Q: What does vdW-DF2 give for mercury at the gallium position (HgGa) in GaTi4C2S (space group P-6m2) (1 in 4)?
A: The density of states within about 0.4 eV of the Fermi level is 0.408 states/eV per atom.

Task: estimate the PET-OMAD-S (machine-learned potential) result for a neutral Ca vacancy (7-fold site) in Ca4Ga2Al (space group R-3m) (28-atom cell, from the pure elements).
Answer: formation energy 1.31 eV

Q: What does DFT-LDA give for the (110) surface plane of ZnHgS2 (space group Pmn21) (10.6 Å film) (remark: doubtful: it includes the strain energy of another functional's geometry)?
A: The surface energy is 0.68 J/m².

Q: What does DFT (PBEsol) give for Ga2CuPtCa (space group I-4m2) (remark: without LO-TO splitting)?
A: The highest zone-center phonon frequency is 226 cm⁻¹.

Q: What does vdW-DF-cx give for LaPtI (space group P-3m1)?
A: The mean electron effective mass is 1.39 electron masses.

Task: estimate the r2SCAN meta-GGA result for a neutral ruthenium-site vacancy (VRu) (8-fold site) in AlRu4Hf3 (space group R-3m) (32-atom cell).
Answer: density of states within about 0.4 eV of the Fermi level 0.375 states/eV per atom

Task: estimate the DFT (PBEsol) result for silver at the nickel position (AgNi) in Ni6Ca2GeC (space group R-3m) (1 in 24).
Answer: density of states within about 0.4 eV of the Fermi level 0.521 states/eV per atom

Q: What does vdW-DF3-opt2 give for Ga3PdSr3 (space group P-1)?
A: The density of states within about 0.4 eV of the Fermi level is 0.742 states/eV per atom.

Task: estimate the r2SCAN+SOC result for NiAg11Sn4 (space group Pmm2).
Answer: density of states within about 0.4 eV of the Fermi level 0.326 states/eV per atom

Task: estimate the PET-OMat-S (machine-learned potential) result for the (001) surface plane of Ga2InSc2N5 (space group C2/m) (9.9 Å film).
Answer: surface energy 1.61 J/m²

Q: What does r2SCAN meta-GGA give for a neutral cobalt-on-platinum antisite defect (CoPt) in PtCo3Sc2 (space group P63/mmc) (36-atom cell)?
A: The density of states within about 0.4 eV of the Fermi level is 0.715 states/eV per atom, the spin polarisation near the Fermi level is -38.15 %, the net spin moment of the cell is 21.33 μB and the largest spin moment on one atom is 1.554 μB.

Q: What does rVV10 give for a neutral carbon-on-nitrogen antisite defect (CN) in HgC4N2H4Br2 (space group C2/m) (26-atom cell)?
A: The net spin moment of the cell is 1 μB and the largest spin moment on one atom is 0.184 μB.

Q: What does HSE06 hybrid DFT give for the (110) surface plane of Sn3CuAu (space group P-1) (7.6 Å film)?
A: The work function is 4.17 eV.

Q: What does HSE06 hybrid DFT give for zinc at the thallium position (ZnTl) in Au2Tl2ThTe4 (space group C2/m) (1 in 8)?
A: The computed widest gap near the Fermi level is 0.778 eV and the computed gap between filled and empty levels is 0.000 eV.

Q: What does MS1 give for the (100) surface plane of TiHf4N5 (space group I4/m) (14.1 Å film) (remark: doubtful: it includes the strain energy of another functional's geometry)?
A: The surface energy is 1.96 J/m².

Task: estimate the r2SCAN meta-GGA result for InPd3 (space group P63/mmc).
Answer: formation energy -0.48 eV per atom
Experiment gives InPd3 (I4/mmm) a formation enthalpy of -212.6 kJ/mol (powder, 320 K, liquid-tin solution calorimetry).

Q: What does HSE06 hybrid DFT give for MgRaSbH (space group P3m1)?
A: The mean electron effective mass is 0.26 electron masses.

Task: estimate the HSE06 hybrid DFT result for La8SiSb5Bi2 (space group Fmmm) (middle pair) (remark: doubtful: it includes the strain energy of another functional's geometry).
Answer: interaction energy of the pair (negative for attraction) 0.050 eV

Q: What does DFT-LDA give for barium orthothiosilicate (space group Ama2)?
A: The mean electron effective mass is 0.92 electron masses.

Q: What does r2SCAN meta-GGA give for Sn substituting for Bi in Pt2BiSe3 (space group R-3m) (1 in 4) (remark: doubtful: it includes the strain energy of another functional's geometry)?
A: The substitution energy is -0.16 eV.

Task: estimate the SCAN result for tellurium at the niobium position (TeNb) in ferroelectric LN (7.14% Te).
Answer: computed widest gap near the Fermi level 2.290 eV and computed gap between filled and empty levels 0.379 eV
As measured, undoped LiNbO3 (trigonal, R3c) has a band gap of 4.0 eV.

Q: What does PBEsol+D3 give for Bi substituting for Zn in ilmenite-type ZnSiO3 (space group R-3) (1 in 8) (remark: doubtful: it includes the strain energy of another functional's geometry)?
A: The substitution energy is 5.66 eV.

Q: What does PBEsol+DMFT give for cubic perovskite BaMoO3 (space group Pm-3m)?
A: The largest lasting moment of a d shell in the paramagnet is 0.481 μB and the largest instantaneous moment of a d shell is 1.789 μB.

Q: What does r2SCAN meta-GGA give for Mn5Fe (space group P-6m2)?
A: The density of states within about 0.4 eV of the Fermi level is 0.990 states/eV per atom.